First-principles data

Crystal & Space group & Functional & Cell volume per atom [Å³ per atom] & expt. \\
\hline
Nb2Mo2WAl intermetallic & Cm, no. 8 & hybrid DFT (HSE06) & 16.3 & - \\
Zr2Co2Cu intermetallic & P4/mbm, no. 127 & r2SCAN+rVV10 & 15.2 & - \\
Pd2Co8Ni & C2/m & DFT-PBEsol & 11.3 & - \\
arsenic telluride & C2/m, no. 12 & vdW-DF3-opt1 & 27.7 & - \\
Rh2Sn intermetallic & Pnma, no. 62 & DFT (r2SCAN) & 15.7 & volume = 15.94 Å³/atom (diffraction) \\
SbGaO2Se & P4mm, no. 99 & MACE-MPA-0 (machine-learned potential) & 17.0 & - \\
Li2AlBSe4 & C2, no. 5 & PET-OMat-S (machine-learned potential) & 21.0 & - \\
Nb4InB2P & P-6m2, no. 187 & DFT-PBEsol & 15.0 & - \\
Pb2HgO2Cl2 & C2/m, no. 12 & MS1 & 23.1 & - \\
Ni6TiGe4 & P-6m2 & HSEsol & 12.3 & - \\
IrPd5 intermetallic & Amm2, no. 38 & DFT (r2SCAN) & 14.9 & - \\
copper nickel vanadium oxide CuNi3V4O14 & P1, no. 1 & MACE-MPA-0 (machine-learned potential) & 13.7 & - \\
Mo2Ru3Ni & P3m1 & DFT (r2SCAN) & 13.8 & - \\
CoNi5 intermetallic & Cmmm, no. 65 & SevenNet-0 (machine-learned potential) & 10.9 & - \\
W2MoPd intermetallic & P4/nmm, no. 129 & PET-MAD-S 1.6 (machine-learned potential) & 15.6 & - \\
ordered LaAlSi0.5Ge0.5O5 & C2, no. 5 & DFT-PBEsol & 11.6 & - \\
WMo2Ga & P42/mmc & hybrid DFT (HSE06) & 15.0 & - \\
Ag3Cl4F2 & Imm2, no. 44 & r2SCAN+D3(BJ) & 20.9 & - \\
Sr2CaYMg8Pt4 & Cm & hybrid DFT (HSE06) & 23.5 & - \\
Sc2In4Te5S3 & Pm & rev-vdW-DF2 & 30.1 & - \\
MoRh4Pt4 & I4/mmm & SevenNet-0 (machine-learned potential) & 15.1 & - \\
InGa5Sb3As3 & Pmm2, no. 25 & DFT (r2SCAN) & 26.7 & - \\
SrIrZn2 intermetallic & R-3m, no. 166 & DFT-PBEsol & 21.1 & - \\
tantalum nitride & P-62m, no. 189 & PET-MAD-S 1.6 (machine-learned potential) & 11.5 & volume = 11.34 Å³/atom (diffraction) \\